Calculated properties

| compound | space group | case | method | result | experimental value |
|---|---|---|---|---|---|
| calcite-type FeBO3 | R-3c | spins ferromagnetic | r²SCAN | formation energy from the elements -2.1 eV per atom | - |
| Mg4O8SiW | P3m1 | - | PBEsol | formation energy from the elements -2.4 eV per atom | - |
| SnGe | P63mc | - | PBEsol | near-Fermi-level density of states (DOS, window half-width ≈ 0.2 eV) 0.043 states/eV per atom; shear modulus (VRH average) 31.64 GPa; isotropic Young's modulus in the Voigt–Reuss–Hill (VRH) scheme 79.18 GPa; energy relative to the P3m1 phase -35.57 meV atom⁻¹; polycrystalline Poisson's ratio ν (Hill average) 0.251; theoretical Vickers hardness (Hv, empirical model) 4.778 GPa | - |
| Al7GaP8 | Pm | +2% uniaxial strain along [010] | r²SCAN | hole effective mass (harmonic mean over directions) 0.445 mₑ; ΔE vs. the undeformed cell 3.438 meV atom⁻¹; uniaxial stress (tension positive) 2.663 GPa | - |
| CdClGeP | P3m1 | on the lattice of CdSnPCl | rev-vdW-DF2 | average nearest-neighbor distance ⟨dNN⟩ 2.672 Å; ⟨d⟩ from the Ge site to its 3 NNs 2.652 Å | - |
| AlGaP2 | P3m1 | - | PBE+D3 | formation energy from the elements -0.6 eV per atom | - |
| CSi | Cm | - | LDA | near-Fermi-level density of states (DOS, window half-width ≈ 0.2 eV) 0.169 states/eV per atom | - |
| GeNi2 | P63/mmc | - | PBEsol | atomic volume 11 Å³/atom | - |
| alpha-V2O5 | Pmmn | at 1 GPa | r2SCAN+D3(BJ)-ATM | atomic volume 12 Å³/atom | V2O5 (Pmmn) at ambient pressure: volume = 12.65 Å³/atom (diffraction) |
| Ga2ScTa | Pmn21 | - | PBEsol | near-Fermi-level density of states (DOS, window half-width ≈ 0.4 eV) 0.558 states/eV per atom | - |
| Al3AsP2 | P3m1 | - | PBE+D3 | hole effective mass (harmonic mean over directions) 0.314 mₑ; shear modulus (VRH average) 45.68 GPa; isotropic Young's modulus in the Voigt–Reuss–Hill (VRH) scheme 115.0 GPa; C11 149.2 GPa; C12 49.19 GPa | - |
| Cl6CsPb2Rb | P4/mmm | - | PBEsol | me* 0.25 mₑ | - |